formula & space group & system & theory & remark & result & observed \\
\hline
SnV$_{3}$Y$_{4}$O$_{14}$ & R-3m & - & PBE+U & - & total magnetic moment per atom 0.14 μB/atom & - \\
Sb$_{2}$Se$_{2}$Te & R3m & ε$_{biax}$ = +3% in the (0001) plane, all other strains zero & PBE0 & doubtful: the step to a band edge, which was taken from another method's bands, may not hold here & calculated lowest direct bandgap 0.725 eV & - \\
ordered Hf$_{0.25}$Zr$_{0.5}$Ti$_{0.25}$O$_{2}$ & Pm & - & MACE-MPA-0 (machine-learned potential) & - & mean atomic volume 11.7 Å^3/atom & - \\
Zr$_{3}$GeO$_{8}$ & I-42m & -0.5% [100] uniaxial strain & PBE & - & lattice parameter c 10.57 angstrom; ρ 5.886 g/cm^3; mean nearest-neighbor separation 1.960 angstrom; shortest Zr nearest-neighbour distance 2.049 angstrom; distance from zirconium to the furthest atom in its first coordination sphere 2.227 angstrom & unstrained Zr3GeO8 (I-42m): a = 5.005, c = 10.452 Å (diffraction) \\